Simulation summary

crystal	symmetry	experiment	functional	remark	result
Ni2VGa	Fm-3m	-	revTPSS	-	spin moment of Ni 0.00 μB; spin moment of V 0.00 μB
monoclinic Nd2Ti2O7	P2_1	-	BLYP	of the electrons alone, at long wavelengths	refractive index 2.29; birefringence 0.136
LiTi2O4 spinel	-	LiTi2O4 (Fd-3m): highest zone-centre phonon = 625.4 cm⁻¹ (film, 294 K, polarised Raman scattering)	optB86b-vdW	without LO-TO splitting	highest zone-center phonon 626 cm-1
fluorite-type AuGa2	-	-	rVV10	-	elastic constant C33 70.9 GPa; elastic constant C44 17.7 GPa; elastic constant C66 17.7 GPa
tetragonal Heusler Rh2FeSn	-	-	vdW-DF3-opt2	-	formation energy -0.26 eV/atom
2H-AlN	-	a = 3.111, c = 4.979 Å (wurtzite)	AM05	-	lattice constant a 3.114 Å; lattice constant c 4.983 Å
FeBr2	P-3m1	formation enthalpy = -251 kJ/mol (298 K)	PBE+U	-	formation energy -0.76 eV/atom
pyrochlore La2Zr2O7	-	a = 10.807 Å (polycrystal, X-ray diffraction)	LDA	-	lattice constant a 10.654 Å
Cs2MgGe3Se8	P2_12_12_1	a = 7.663, b = 12.724, c = 17.772 Å (293 K, diffraction, on the paper's own axes)	r²SCAN-L	-	lattice constant a 7.723 Å; lattice constant b 13.060 Å; lattice constant c 17.955 Å
2H-SnS2	P-3m1	a = 3.645 Å (CdI2 type (C6))	HSE06+D3	-	lattice constant a 3.629 Å; lattice constant c 5.729 Å
CrCl3	C2/m	CrCl3 (vacancy-ordered CdCl2 type): ordered moment = 3 μB (for Cr)	SCAN	-	spin moment of Cr 2.66 μB
inverse Heusler Fe2CoGa	-	-	BLYP	-	spin moment of Fe 2.57 μB; spin moment of Co 1.18 μB
Rh2Si	Pnma	a = 5.41, b = 3.93, c = 7.38 Å (X-ray diffraction, on the paper's own axes)	MS2	-	lattice constant a 5.334 Å; lattice constant b 3.916 Å; lattice constant c 7.435 Å
1T-ZrSe2	P-3m1	-	rVV10	without LO-TO splitting	highest zone-center phonon 234 cm-1
C15 MgCu2	-	formation enthalpy = -34.79 kJ/mol (powder, solution calorimetry in liquid aluminium)	B3LYP	-	formation energy -0.18 eV/atom
LiIn	Fd-3m	-	vdW-DF3-opt2	-	formation energy -0.28 eV/atom